Calculated properties

- RhSn$_{12}$Ge$_{2}$AsO$_{32}$ in Fmmm: HSE06 hybrid DFT magnetic moment 0.00 μB per atom
- GdFe$_{15}$InSi$_{15}$O$_{48}$ in P1: HSEsol calculated band gap 2.85 eV
- TaNi4IrCuTe2 in C2/m: r2SCAN meta-GGA shear modulus 56 GPa, Young's modulus 145 GPa
- GeNb$_{5}$WSeS$_{6}$ in Pm: r2SCAN meta-GGA density 5.86 g/cm³, energy above competing phases 120 meV/atom, cohesive energy 5.58 eV/atom, states at Fermi level 0.30 per eV per atom
- KCuZrTeSe2 in P21/m: HSE06 hybrid DFT calculated band gap 0.33 eV
- CaPbAlNbO$_{6}$ in R3: HSE06 hybrid DFT calculated band gap 3.99 eV
- KBiO$_{3}$ in Fd-3m: HSE06 hybrid DFT calculated least direct gap 1.09 eV
- Se$_{4}$S in P3$_{2}$21, H$_{\mathrm{i}}$ defect: r²SCAN+rVV10, against HSE06's band edges (remark: relaxed again to a volume 9% smaller than its try's) defect's donor level, below the conduction-band bottom 0.99 eV, defect's acceptor level, above the valence-band top 0.89 eV, defect's deepest level, from the nearer band edge 0.89 eV, formation energy of interstitial H⁺ at the valence-band top 0.81 eV
- MgNiSi in P4/nmm: r2SCAN meta-GGA calculated band gap 0.00 eV
- In2GaAlAs4 in I-4, (001) surface: r2SCAN meta-GGA surface energy 0.84 J/m²
- CsBa$_{2}$AgHg$_{2}$Te$_{2}$Se$_{2}$F$_{2}$ in Cm: r²SCAN+rVV10 density 6.60 g/cm³, energy above competing phases 23 meV/atom, cohesive energy 3.57 eV/atom
- Ca2PN3 in Cmce: an estimate of Ce³⁺'s light (r²SCAN+U ΔSCF and a learned potential's force constants, scaled to measurement) estimated energy of Ce³⁺'s 5d-4f emission 2.08 eV
- Lu$_{2}$Ge$_{2}$O$_{7}$ in C2/m: r²SCAN+U magnetic moment 0.00 μB per atom
- Ti$_{4}$SnC$_{3}$ in P6$_{3}$/mmc: r2SCAN meta-GGA shear modulus 138 GPa, Young's modulus 331 GPa
- LaNiNH2 in P4/mmm, face: (0 0 1): r²SCAN, with faces that a learned potential relaxed and DFT didn't formation energy of a 5 nm particle, from slabs that a learned potential relaxed and DFT didn't -0.582 eV per atom
- Ca3YS4 in Pmmm: r2SCAN meta-GGA formation energy -2.40 eV per atom
- LiInSeS in P-3m1: r²SCAN+rVV10 density 4.03 g/cm³, energy above competing phases 63 meV/atom, cohesive energy 3.52 eV/atom
- MgBe3TeSe3 in Pmn21: r2SCAN meta-GGA volume 20.6 Å³ per atom
- TaNbSnC in P-3m1: r2SCAN meta-GGA magnetic moment 0.00 μB per atom
- Sn$_{2}$GeO$_{6}$ in P4$_{2}$/mnm: HSE06 hybrid DFT calculated band gap 2.98 eV
- alpha-SrTa$_{2}$O$_{6}$: HSE06 hybrid DFT (remark: without LO-TO splitting) highest zone-center phonon 926 cm⁻¹
- RbTi$_{2}$W$_{5}$Bi in P4/nmm: r²SCAN+rVV10 volume 21.5 Å³ per atom
- SrO$_{2}$ in I4/mmm: HSE06 hybrid DFT calculated least direct gap 4.68 eV, calculated band gap with spin-orbit coupling 4.66 eV
- NiCu$_{6}$Ge in P4/mmm: HSE06 hybrid DFT magnetic moment 0.00 μB per atom